Q: What does r2SCAN+rVV10, without spin-orbit coupling, over all directions give for Cs7O2I3 (Cmmm)?
A: The mean electron effective mass is 0.47 electron masses.

Task: estimate the G0W0 with spin-orbit coupling result for scheelite-type CaMoO4 (I41/a).
Answer: computed band gap 5.95 eV
In experiments on CaMoO4 (I41/a), the band gap is 4.5 eV (tetragonal scheelite, single crystal, optical absorption).

Q: What does DFT (r2SCAN) give for NaInNb(PO4)3 (R-3)?
A: The density is 3.48 g/cm³, the energy above competing phases is -4 meV/atom and the cohesive energy is 5.50 eV/atom.

Q: What does G₀W₀@r2SCAN (with r2SCAN's spin-orbit coupling added) give for orthorhombic calcium bismuth selenide (CaBi2Se4) (No. 62)?
A: The computed least direct gap by G0W0 with spin-orbit coupling is 1.20 eV and the computed excess of the least direct gap over the band gap by G0W0 with spin-orbit coupling is 0.00 eV.

Q: What does hybrid DFT (HSE06) give for monoclinic CuInSeS (No. 9) (temperature: 300)?
A: The lattice thermal conductivity in its best direction at 300 K by the Boltzmann equation in HSE06 is 6.75 W/(m K), the mean lattice thermal conductivity with one isotope of each element at 300 K by the Boltzmann equation in HSE06 is 6.05 W/(m K), the share of the heat-carrying phonons' scattering that is by four-phonon collisions at 300 K by the Boltzmann equation in HSE06 is 17.2 %, the free path beyond which half of the heat is carried at 300 K by the Boltzmann equation in HSE06 is 255.8 nm, the lattice thermal conductivity along a at 300 K by the Boltzmann equation in HSE06 is 5.78 W/(m K) and the lattice thermal conductivity along b at 300 K by the Boltzmann equation in HSE06 is 5.59 W/(m K).

Q: What does r2SCAN+rVV10 give for the orthorhombic Mg3Te2Se (100) surface (No. 36)?
A: The surface energy is 0.46 J/m².

Task: estimate the DD-r2SCANH with spin-orbit coupling result for Rb2Zn3S4 (Ibam).
Answer: computed band gap 4.76 eV

Q: What does r2SCAN+rVV10 give for trigonal CaAs2O6 (No. 162)?
A: The density is 4.64 g/cm³, the energy above competing phases is -84 meV/atom and the cohesive energy is 4.83 eV/atom.